Calculated properties

1. Sc6RuCo (space group I4/mmm), (100) surface, 8.9 Å film: HSE06 electronic density of states near the Fermi level (within about 0.2 eV) 0.532 states/eV per atom, spin polarization ratio near the Fermi energy 45.92 %, largest on-site spin moment 1.650 Bohr magnetons
2. Nb5Ba2O9 (space group P4/mmm), La at the Ba position, 1-in-4 replacement: PBEsol electronic density of states near the Fermi level (within about 0.4 eV) 0.265 states/eV per atom
3. In7Te (space group Fm-3m), neutral interstitial N atom, 32 atoms per supercell: r2SCAN electronic density of states near the Fermi level (within about 0.4 eV) 0.434 states/eV per atom
4. W2P3 (space group C2/m), (100) surface, 10.4 Å film: r2SCAN+D3(BJ)-ATM+SOC electronic density of states near the Fermi level (within about 0.2 eV) 0.385 states/eV per atom
5. baryte (barium sulphate), (001)-oriented surface, 7.1 Å thick layer: SevenNet-0+D3(BJ) (machine-learned potential) surface energy 0.50 J/m^2
6. TiCu2Rb2Te4 (space group C222), Cd at the Cu position (site 2 of 2), 1-in-8 replacement: r2SCAN lattice constant a 6.154 Å, b-axis length 14.85 Å, unit cell dimension c 6.234 Å, average distance from the dopant site to its 4 nearest neighbors 2.827 Å, volume change per atom 2.151 %
7. silver orthothiophosphate (Ag3PS4) (space group Pmn21), In at the Ag position (site 1 of 2), 1-in-12 replacement: TPSSh computed largest gap near EF 2.239 eV, computed electronic gap between occupied and empty levels 2.239 eV [experiment: undoped Ag3PS4 (Pmn21): optical gap 2.43 eV (at room temperature, by diffuse reflectance)]
8. Nb6CP2 (space group C2/m), neutral Nb vacancy (15-fold site), relative to the pure elements, supercell of 27 atoms: r2SCAN-L (remark: doubtful: it includes the strain energy of another functional's geometry) defect formation enthalpy ΔHf 2.60 eV
9. FeRu2Ta (space group Fm-3m), neutral antisite Fe on the Ta sublattice, 32 atoms per supercell: r2SCAN average outward movement of the atoms coordinating the defect site -0.029 Å, max. displacement of host atoms 0.029 Å
10. Li2CrCl4 (space group C2/c): r2SCAN (remark: not the ground state) largest on-site spin moment 3.596 Bohr magnetons
11. CoNbTe2 (space group P3m1), freestanding sheet, 1L: rVV10 (remark: doubtful) E_vac − E_VBM 4.92 eV
12. Sn2Ni8Sb (space group Immm): PBEsol+DMFT highest long-lived on-site d-electron moment in the paramagnetic (PM) phase 0.129 Bohr magnetons, largest instantaneous d-shell magnetic moment 0.980 Bohr magnetons, quasiparticle mass enhancement 1/Z 1.484